Simulation summary

compound & space group & case & theory & volume per atom [Å³/atom] & measured \\
\hline
TiZrAs2 & P63mc & - & r²SCAN+D3(BJ) & 18.5 & - \\
NiSi2 (nickel disilicide) & I4/mcm & - & MS1 & 12.1 & NiSi2 (Fm-3m): volume = 13.17 Å³/atom (diffraction) \\
AlZnMgCa & F-43m & under an applied pressure of 1.5 GPa & PET-MAD-S 1.6 (machine-learned potential) & 20.5 & - \\
LiIn3P2Se2 & P-4m2 & - & LDA & 24.7 & - \\